RPBE run on tetragonal tungsten disilicide [I4/mmm] finished: average volume per atom = 13.8 Å³ per atom; vs measured: volume = 13.48 Å³/atom (diffraction)
BLYP run on α-Cd3P2 [P42/nmc] finished: average volume per atom = 26.4 Å³ per atom; vs measured: Cd3P2 (Pn-3m): volume = 22.25 Å³/atom (diffraction)
BEEF-vdW run on rock-salt ScN [Fm-3m] finished: average volume per atom = 11.5 Å³ per atom; vs measured: volume = 10.94 Å³/atom (diffraction)
BLYP run on pyrite-type ruthenium disulfide [Pa-3] finished: average volume per atom = 16.0 Å³ per atom; vs measured: volume = 14.72 Å³/atom (diffraction)
r2SCAN+rVV10 run on A15 trimolybdenum silicide [Pm-3n] finished: average volume per atom = 14.5 Å³ per atom; vs measured: volume = 14.58 Å³/atom (diffraction)
PBE run on rock-salt thorium mononitride finished: average volume per atom = 17.3 Å³ per atom; vs measured: volume = 17.01 Å³/atom (diffraction)
PBE run on bismuthinite (bismuth(III) sulfide) [Pnma] finished: average volume per atom = 26.6 Å³ per atom; vs measured: volume = 24.91 Å³/atom (diffraction)
revPBE+D3 run on α-Ta5Si3 [I4/mcm] finished: average volume per atom = 15.4 Å³ per atom; vs measured: volume = 15.44 Å³/atom (diffraction)